Computed values

- Th3P4-type hafnium(IV) nitride, manganese at the hafnium position, doped with 4.17% manganese: DFT-HSE06 (remark: doubtful: the moment doesn't fit the electron count, so bands are partly filled on this k-mesh) calculated width of the largest electronic gap close to E$_F$ 1.461 eV, calculated energy gap between occupied and unoccupied states 0.000 eV, total spin moment per cell 3.75 μB, highest spin moment of any atom 3.753 μB; vs lab value: undoped Hf3N4 (I-43d): band gap = 1.8 eV (at an unstated temperature, by x-ray absorption and emission)
- SnPbMg$_2$Se$_4$ (#25), neutral selenium monovacancy (site 2 of 4), calculated in a cell of 32 atoms: MVS calculated width of the largest electronic gap close to E$_F$ 0.575 eV, calculated energy gap between occupied and unoccupied states 0.575 eV
- Pt$_3$MgO$_6$ (#65): DFT (LDA) calculated width of the largest electronic gap close to E$_F$ 0.245 eV, calculated energy gap between occupied and unoccupied states 0.245 eV
- tetragonal PTO (#99), copper at the titanium position, substituted fraction x = 1/8: DFT-PBEsol (remark: doubtful: the moment doesn't fit the electron count, so bands are partly filled on this k-mesh) calculated width of the largest electronic gap close to E$_F$ 1.588 eV, calculated energy gap between occupied and unoccupied states 0.000 eV
- Y4AlSiNO8 (P21/c), C substituting for N, 1 in 4: DFT-HSE06 calculated width of the largest electronic gap close to E$_F$ 2.219 eV, calculated energy gap between occupied and unoccupied states 2.219 eV, total spin moment per cell 1 μB, highest spin moment of any atom 0.420 μB; vs lab value: undoped Y4AlSiNO8 (P21/c): band gap = 4.56 eV (powder, 295 K, diffuse reflectance)
- langasite-type Mn$_3$Pb$_3$P$_2$TeO$_{14}$: r2SCAN+rVV10 (remark: not the ground state) calculated width of the largest electronic gap close to E$_F$ 1.951 eV, calculated energy gap between occupied and unoccupied states 1.951 eV
- Al$_2$GaB$_3$N$_6$ (#6), neutral gallium-on-aluminum antisite defect (site 2 of 2), calculated in a cell of 24 atoms: r2SCANh calculated width of the largest electronic gap close to E$_F$ 4.318 eV, calculated energy gap between occupied and unoccupied states 4.318 eV
- Ge$_4$Si$_7$C (#146): HISS calculated width of the largest electronic gap close to E$_F$ 0.967 eV, calculated energy gap between occupied and unoccupied states 0.967 eV